Computed values

With DFT (r2SCAN), we obtain for BiLaO2Se in I4mm (remark: without LO-TO splitting) an ω_max(Γ) of 434 cm⁻¹.
When MoSSe (P3m1) is measured, the highest zone-centre phonon is 442 cm⁻¹ (film, 1 layer, 10 K, Raman). With HSE06+D3(BJ), we obtain for MoSSe in Cm (+0.75% biaxial strain in the (100) plane) (remark: without LO-TO splitting) an ω_max(Γ) of 463 cm⁻¹.
Calculations on F6In2Ti in C2/m (under +4.5% shear between [001] and [010]) with DFT (PBEsol) (remark: without LO-TO splitting) yield an ω_max(Γ) of 574 cm⁻¹.
Calculations on La2AsS in P4/mmm with HISS (remark: without LO-TO splitting) yield an ω_max(Γ) of 230 cm⁻¹.
With PET-OMAD-S (machine-learned potential), we obtain for Cs2HfNa2SSe3 in P1 (remark: without LO-TO splitting) an ω_max(Γ) of 364 cm⁻¹.
Calculations on F6MoRb in R-3 with DFT (r2SCAN) (remark: without LO-TO splitting) yield an ω_max(Γ) of 670 cm⁻¹.
Calculations on CuNiTe in F-43m with PET-OMat-S (machine-learned potential) (remark: without LO-TO splitting) yield an ω_max(Γ) of 207 cm⁻¹.
Calculations on Au3Cu in I4/mmm (biaxially strained by -1.2% in the (100) plane) with EAM (force field) (remark: without LO-TO splitting) yield an ω_max(Γ) of 173 cm⁻¹.
Calculations on YGaH6 in R-3m with PET-OMAD-S (machine-learned potential) (remark: without LO-TO splitting) yield an ω_max(Γ) of 1543 cm⁻¹.
With MACE-MPA-0 (machine-learned potential), we obtain for Ti4Ta4SiGe3 in Amm2 (+2.4% biaxial strain in the (100) plane) (remark: without LO-TO splitting) an ω_max(Γ) of 313 cm⁻¹.
Calculations on MoRuW in P4/nmm with hybrid DFT (HSE06) (remark: without LO-TO splitting) yield an ω_max(Γ) of 296 cm⁻¹.
With r2SCAN+rVV10, we obtain for HfS3TeZr in P3m1 (remark: without LO-TO splitting) an ω_max(Γ) of 325 cm⁻¹.
With DFT (PBEsol), we obtain for Al5As3N2 in Imm2 (remark: without LO-TO splitting) an ω_max(Γ) of 681 cm⁻¹.
Calculations on Pt8W in I4/mmm with EAM (force field) (remark: without LO-TO splitting) yield an ω_max(Γ) of 149 cm⁻¹.
With DFT (PBEsol), we obtain for HfNV2 in P4/nmm (remark: without LO-TO splitting) an ω_max(Γ) of 548 cm⁻¹.
With SevenNet-0 (machine-learned potential), we obtain for MnNiCu2 in I4/mmm (on the lattice of MnPtCu2) (remark: without LO-TO splitting) an ω_max(Γ) of 175 cm⁻¹.